DFT results

rock-salt RbBr was studied in HSEsol, where its total (electronic + ionic) dielectric constant equals 5.0. As measured, RbBr (Fm-3m) has a static permittivity of 4.9 (infrared reflectivity oscillator fit).

BiTeI (space group P3m1) was studied in PBE, where its total (electronic + ionic) dielectric constant equals 22.7.

Within B3LYP, orthoferrite YbFeO₃ is found to have a total (electronic + ionic) dielectric constant of 37.1.

Ba3MgSb2O9 (space group P63/mmc) was studied in LDA, where its total (electronic + ionic) dielectric constant equals 18.9. Experiment gives it a static permittivity of 21.5 (ceramic, at 5.1 GHz).

Within r²SCAN, wulfenite (PbMoO₄) (space group #88) is found to have a total (electronic + ionic) dielectric constant of 28.4. Measurements on it find a static permittivity of 34 (along a, 297.5 K).

Within PBE0, rock-salt CaO (space group #225) is found to have a total (electronic + ionic) dielectric constant of 13.9. In the lab, it shows a static permittivity of 11.1 (infrared dielectric response).

pyrite FeS2 (space group Pa-3) was studied in r²SCAN, where its total (electronic + ionic) dielectric constant equals 18.5. Experimentally, FeS2 (Pa-3) has a static permittivity of 26.31 (infrared reflectivity oscillator fit).

Within B3LYP, LiF (space group Fm-3m) is found to have a total (electronic + ionic) dielectric constant of 11.0. When LiF (Fm-3m) is measured, the static permittivity is 9 (298 K, dc).